crystal & symmetry & functional & result & expt. \\
\hline
Sr2ScOsO6 double perovskite & - & DFT-r2SCAN & E_form -2.79 eV/atom & - \\
MgMn5Te8 & P-3m1, trigonal & DFT-HSE06 & computed minimum direct energy gap 0.49 eV & - \\
LiAl2NbO6 & R3, rhombohedral & DFT-HSE06 & computed minimum direct energy gap 5.36 eV & - \\
Be3B2N4 & P63/mmc, hexagonal & DFT-r2SCAN & mean atomic volume 6.4 Å³/atom & - \\
KLiTe & P4/nmm & DFT-HSE06 & computed minimum direct energy gap 3.37 eV & - \\
PH5Cl4 & Cm & r2SCAN+D4 & computed minimum direct energy gap 5.31 eV & - \\
Ba2MnTcO6 & P-3m1 & DFT-r2SCAN & net magnetic moment μ 0.00 Bohr magnetons per atom & - \\
LuOF & P4/nmm & DFT-HSE06 & computed minimum direct energy gap 6.54 eV; ρ 8.72 g/cm³; E_compound − E_competing phases 111 meV per atom & - \\
CsSnBSe3 & P-1, triclinic & r2SCAN+rVV10 & ρ 4.40 g/cm³; cohesive energy (E_coh) 3.74 eV/atom & - \\
K2BaSrSb2 & P-6m2, hexagonal & r2SCAN+rVV10 & ρ 4.15 g/cm³; E_compound − E_competing phases 5 meV per atom; cohesive energy (E_coh) 2.94 eV/atom & - \\
CaRu2Si2 & I4/mmm & DFT-PBE & ρ 5.79 g/cm³; E_compound − E_competing phases -196 meV per atom; cohesive energy (E_coh) 5.62 eV/atom; DOS at E_F 0.31 per eV per atom & - \\
RbEuAu3 & Imm2 & DFT-r2SCAN & ρ 10.23 g/cm³; E_compound − E_competing phases 144 meV per atom; cohesive energy (E_coh) 3.11 eV/atom; DOS at E_F 0.41 per eV per atom & - \\
RbScCl3 & Imma & a test of r2SCAN+rVV10's magnetic order (no splitting calculated) & mean AM spin splitting at the HSE06 level 0.000 eV & - \\
NiMnWO6 & P42nm, tetragonal & r2SCAN+U & ρ 7.10 g/cm³; E_compound − E_competing phases 37 meV per atom & - \\
CsScO2 & P63/mmc & DFT-r2SCAN & rigidity modulus 54 GPa; E-modulus 138 GPa & - \\
lithium manganese(III) oxide & P21/c, monoclinic & DFT-PBEsol & mean atomic volume 8.7 Å³/atom & LiMnO2 (Pmmn): volume = 9.23 Å³/atom (diffraction) \\